First-principles data

As measured, AlN (P63mc) at ambient pressure has a density of 3.2 g/cm³ (theoretical density). As measured, AlN (rocksalt, Fm-3m) at ambient pressure has a = 4.04 Å. r2SCAN predicts that AlN in Fm-3m (at 5 GPa) has an a-axis length of 4.011 Å, a density of 4.220 g/cm3, an average nearest-neighbor distance of 2.005 Å, a shortest Al nearest-neighbour distance of 2.005 Å, a maximum first-shell Al–neighbour separation r_max of 2.005 Å and a volume strain εV of -1.722 %.

r2SCAN predicts that MgZn2S2Te in Imm2 has an a-axis length of 4.033 Å, a b-axis length of 4.084 Å, a length of lattice vector c of 17.15 Å, a density of 4.076 g/cm3 and an average nearest-neighbor distance of 2.430 Å.

r2SCAN predicts that Ga5P2As2Sb in R3m (at 6 GPa) has an a-axis length of 3.916 Å, a length of lattice vector c of 48.13 Å, a density of 5.318 g/cm3, an average nearest-neighbor distance of 2.365 Å, a shortest Ga nearest-neighbour distance of 2.298 Å and a maximum first-shell Ga–neighbour separation r_max of 2.574 Å.

r2SCAN gives ordered Mg₀.₇₅Cd₀.₂₅O in #65 (15 GPa) an a-axis length of 6.032 Å, a b-axis length of 8.491 Å, a length of lattice vector c of 2.987 Å, a density of 5.412 g/cm3, an average nearest-neighbor distance of 2.073 Å and a shortest Cd nearest-neighbour distance of 2.217 Å.

r2SCAN gives MgNaAgSnS4 in I-4 (+0.8% uniaxial strain along [001]) an a-axis length of 5.957 Å, a length of lattice vector c of 11.25 Å, a density of 3.347 g/cm3, an average nearest-neighbor distance of 2.474 Å, a shortest S nearest-neighbour distance of 2.411 Å and a maximum first-shell S–neighbour separation r_max of 2.684 Å.

r2SCAN predicts that LaCeIr2Ga6 in Amm2 has an a-axis length of 6.069 Å, a b-axis length of 6.074 Å, a length of lattice vector c of 10.55 Å, a density of 9.240 g/cm3, an average nearest-neighbor distance of 2.597 Å and a shortest La nearest-neighbour distance of 3.192 Å.

HSE06 predicts that Li₂CrOF₅ in #8 has an a-axis length of 5.056 Å, a b-axis length of 8.916 Å, a length of lattice vector c of 4.824 Å, a density of 2.860 g/cm3, an average nearest-neighbor distance of 1.775 Å and a β (conventional cell) of 109.2 deg.

r2SCAN predicts that Pd₂PtIn₃ in #164 (remark: doubtful: the k-mesh, or the interpolation on it, may be too coarse) has an a-axis length of 4.613 Å and a length of lattice vector c of 5.722 Å.

Experiment gives HfO2 (phase not stated) a density of 10.01 g/cm³. r2SCAN predicts that cotunnite HfO2 in Pnma has an a-axis length of 5.541 Å, a b-axis length of 3.317 Å, a length of lattice vector c of 6.468 Å, a density of 11.76 g/cm3, an average nearest-neighbor distance of 2.138 Å and a shortest Hf nearest-neighbour distance of 2.130 Å.

Experiment gives NaBeAs (Ni2In type, P63/mmc) a density of 3.16 g/cm³ (directly measured density). r2SCAN predicts that NaBeAs in P-6m2 has an a-axis length of 3.802 Å, a length of lattice vector c of 4.558 Å, a density of 3.112 g/cm3 and an average nearest-neighbor distance of 2.518 Å.

As measured, PdTe2 (P-3m1) has a = 4.037, c = 5.126 Å (Cd(OH)2 type, 293 K, X-ray powder diffraction) and a density of 8.29 g/cm³ (CdI2 type, polycrystal). r2SCAN gives PdTe2 in P-3m1 an a-axis length of 4.074 Å, a length of lattice vector c of 5.220 Å, a density of 8.002 g/cm3, an average nearest-neighbor distance of 2.720 Å and an average distance between Te and its 3 nearest neighbours of 2.720 Å.

HSE06 predicts that PbHfO3 in Ima2 has an a-axis length of 5.527 Å, a b-axis length of 9.916 Å, a length of lattice vector c of 5.563 Å, a density of 9.449 g/cm3 and an average nearest-neighbor distance of 2.120 Å.

r2SCAN gives Mg₅Zn₂O₇ in #139 (2.5 GPa) an a-axis length of 2.972 Å, a length of lattice vector c of 29.38 Å, a density of 4.660 g/cm3, an average nearest-neighbor distance of 2.089 Å, a shortest Zn nearest-neighbour distance of 2.102 Å and a maximum first-shell Zn–neighbour separation r_max of 2.124 Å.

r2SCAN+D3(BJ) gives HfZrSnS₆ in #8 ((001)-plane biaxial strain: -1%) an a-axis length of 18.92 Å, a b-axis length of 3.610 Å, a length of lattice vector c of 5.943 Å, a density of 4.753 g/cm3, an average nearest-neighbor distance of 2.521 Å and a shortest Zr nearest-neighbour distance of 2.519 Å.

r2SCAN gives LaMoN₃ in #26 (+0.8% uniaxial deformation along [010]) an a-axis length of 3.862 Å, a b-axis length of 5.801 Å, a length of lattice vector c of 6.023 Å, a density of 6.815 g/cm3, an average nearest-neighbor distance of 1.974 Å and a shortest Mo nearest-neighbour distance of 1.788 Å.

r2SCAN predicts that ZrNi₅ in #65 has an a-axis length of 3.666 Å, a b-axis length of 10.71 Å, a length of lattice vector c of 3.677 Å, a density of 8.847 g/cm3, an average nearest-neighbor distance of 2.492 Å and a shortest Zr nearest-neighbour distance of 2.596 Å.

r2SCAN+rVV10 gives ZrPtSe2Te2 in P3m1 an a-axis length of 3.872 Å, a length of lattice vector c of 11.94 Å, a density of 7.493 g/cm3 and an average nearest-neighbor distance of 2.680 Å.

r2SCAN+D3(BJ) predicts that ordered In₀.₇₅Ga₀.₂₅Se₀.₅S₀.₅ in #160 has an a-axis length of 3.875 Å, a length of lattice vector c of 49.20 Å, a density of 4.953 g/cm3, an average nearest-neighbor distance of 2.537 Å, a shortest S nearest-neighbour distance of 2.523 Å and a maximum first-shell S–neighbour separation r_max of 2.525 Å.

r2SCAN gives Cu₄Sn in #87 ((001)-plane biaxial strain: -1.6%) an a-axis length of 5.851 Å, a length of lattice vector c of 3.890 Å, a density of 9.301 g/cm3, an average nearest-neighbor distance of 2.526 Å, a shortest Sn nearest-neighbour distance of 2.637 Å and a maximum first-shell Sn–neighbour separation r_max of 2.704 Å.

r2SCAN+D3(BJ) predicts that Hf2SSe2Te in P3m1 has an a-axis length of 3.768 Å, a length of lattice vector c of 12.59 Å, a density of 7.234 g/cm3, an average nearest-neighbor distance of 2.660 Å, a shortest Se nearest-neighbour distance of 2.645 Å and a maximum first-shell Se–neighbour separation r_max of 2.686 Å.

HSE06 predicts that ordered Hg₀.₅Zn₀.₅Se₀.₅S₀.₅ in #9 has an a-axis length of 8.232 Å, a b-axis length of 8.229 Å, a length of lattice vector c of 7.040 Å, a density of 6.433 g/cm3, an average nearest-neighbor distance of 2.438 Å and a β (conventional cell) of 125.3 deg.

HSE06 gives FeRu₃Ga₁₂ in #38 ((001)-plane biaxial strain: +3.6%) an a-axis length of 6.884 Å, a b-axis length of 9.361 Å, a length of lattice vector c of 8.894 Å, a density of 6.929 g/cm3, an average nearest-neighbor distance of 2.451 Å and a shortest Ru nearest-neighbour distance of 2.381 Å.

In experiments on RuAl2 (Fddd), the density is 6.206 g/cm³ (X-ray). r2SCAN gives RuAl₂ in #139 an a-axis length of 3.123 Å, a length of lattice vector c of 8.441 Å, a density of 6.255 g/cm3, an average nearest-neighbor distance of 2.584 Å, a shortest Al nearest-neighbour distance of 2.584 Å and a maximum first-shell Al–neighbour separation r_max of 3.123 Å.

As measured, CuInTe2 (chalcopyrite, I-42d) has a density of 6.1 g/cm³. r2SCAN gives CuAu-ordered copper indium ditelluride in #115 an a-axis length of 4.414 Å, a length of lattice vector c of 6.229 Å, a density of 5.931 g/cm3 and an average nearest-neighbor distance of 2.648 Å.

r2SCAN+D3(BJ) predicts that TiZrSnS₆ in #8 ((001)-plane biaxial strain: +0.8%) has an a-axis length of 13.29 Å, a b-axis length of 3.611 Å, a length of lattice vector c of 8.616 Å, a density of 3.752 g/cm3, an average nearest-neighbor distance of 2.475 Å and a shortest Sn nearest-neighbour distance of 2.534 Å.

r2SCAN gives Bi₂Te₂O₇ in #12 (+2% uniaxial deformation along [100]) an a-axis length of 8.325 Å, a b-axis length of 7.820 Å, a length of lattice vector c of 5.769 Å, a density of 7.026 g/cm3, an average nearest-neighbor distance of 2.012 Å and a shortest Te nearest-neighbour distance of 1.895 Å.

r2SCAN predicts that ScTiGe in #129 has an a-axis length of 3.901 Å, a length of lattice vector c of 7.296 Å, a density of 4.950 g/cm3, an average nearest-neighbor distance of 2.764 Å and an average distance between Ge and its 9 nearest neighbours of 2.789 Å.

r2SCAN gives Ba2CuZn in R3m (at 4.5 GPa) an a-axis length of 4.479 Å, a length of lattice vector c of 19.16 Å, a density of 6.038 g/cm3, an average nearest-neighbor distance of 2.898 Å, a shortest Zn nearest-neighbour distance of 2.586 Å and a maximum first-shell Zn–neighbour separation r_max of 2.586 Å.

r2SCAN predicts that B4PAsSb2 in Pmm2 has an a-axis length of 3.501 Å, a b-axis length of 3.504 Å, a length of lattice vector c of 9.967 Å, a density of 5.332 g/cm3, an average nearest-neighbor distance of 2.124 Å and a shortest P nearest-neighbour distance of 2.047 Å.

In the lab, TiSi2 (Fddd) shows a = 4.8, b = 8.268, c = 8.552 Å (diffraction, on the paper's own axes) and a density of 4.043 g/cm³. r2SCAN predicts that C54 titanium disilicide in #70 has an a-axis length of 4.776 Å, a b-axis length of 8.225 Å, a length of lattice vector c of 8.528 Å, a density of 4.125 g/cm3, an average nearest-neighbor distance of 2.529 Å and a shortest Si nearest-neighbour distance of 2.519 Å.

In experiments on unstrained CdSe (P63mc), a = 4.299, c = 7.015 Å (300 K) and the density is 5.74 g/cm³ (300 K). r2SCAN predicts that wurtzite cadmium(II) selenide (+2% uniaxial deformation along [11̄00]) has an a-axis length of 4.398 Å, a length of lattice vector c of 7.048 Å, a density of 5.463 g/cm3, an average nearest-neighbor distance of 2.661 Å, a shortest Cd nearest-neighbour distance of 2.661 Å and a maximum first-shell Cd–neighbour separation r_max of 2.669 Å.

As measured, unstrained SiC (α (mainly 6H), P63mc) has a density of 3216 kg/m³ (ceramic, hot-pressed, Al-based sintering aid). r2SCAN gives carborundum in #44 ((100)-plane biaxial strain: +0.8%) an a-axis length of 3.087 Å, a b-axis length of 9.464 Å, a length of lattice vector c of 4.536 Å, a density of 3.015 g/cm3, an average nearest-neighbor distance of 1.776 Å and a shortest Si nearest-neighbour distance of 1.900 Å.